We ran r²SCAN on Ti6C5 in C2/m and found that its N(E) within ~0.4 eV of EF is 0.281 states/eV per atom.
We ran PET-OMat-S (machine-learned potential) on Ti₂GeC in R3m and found that its mean atomic volume is 13.5 Å³/atom.
We ran GGA-PBEsol on Ga₆AlAsSb₆ in Imm2 (+1% axial strain along [100] at fixed cross-section) and found that its minimum optical phonon frequency ω_min at the Γ point (imaginary modes negative) is 38.27 cm^-1.
When Ga₃AlP₄ in P-4m2 (-0.75% biaxial strain parallel to (001)) is calculated with HSE, the calculated E_gap is 2.23 eV.
We ran r²SCAN on B₂PSb in R3m and found that its a is 3.476 Å, its c-axis length is 34.10 Å, its D_calc is 4.870 g/cm³, its ⟨dNN⟩ is 2.051 Å, its shortest Sb–neighbor distance in the first coordination shell is 2.177 Å and its distance from Sb to its farthest first-shell neighbor is 2.299 Å.
We ran rVV10 on GeSSe in Pmn2₁ and found that its bulk modulus B0 is 39 GPa.
We ran HISS on CoAuSn₄ in P4/mmm and found that its N(E) within ~0.2 eV of EF is 0.377 states/eV per atom.
We ran r2SCAN+D3(BJ) on Te₂O₃F₂ in P-1 and found that its lattice parameter b is 6.243 Å, its c-axis length is 6.848 Å, its D_calc is 5.628 g/cm³, its ⟨dNN⟩ is 1.917 Å, its shortest O–neighbor distance in the first coordination shell is 1.886 Å and its distance from O to its farthest first-shell neighbor is 2.133 Å. When Te2O3F2 (P-1) is measured, a = 5.153, b = 6.257, c = 6.888 Å (single crystal, single-crystal X-ray diffraction, on the paper's own axes).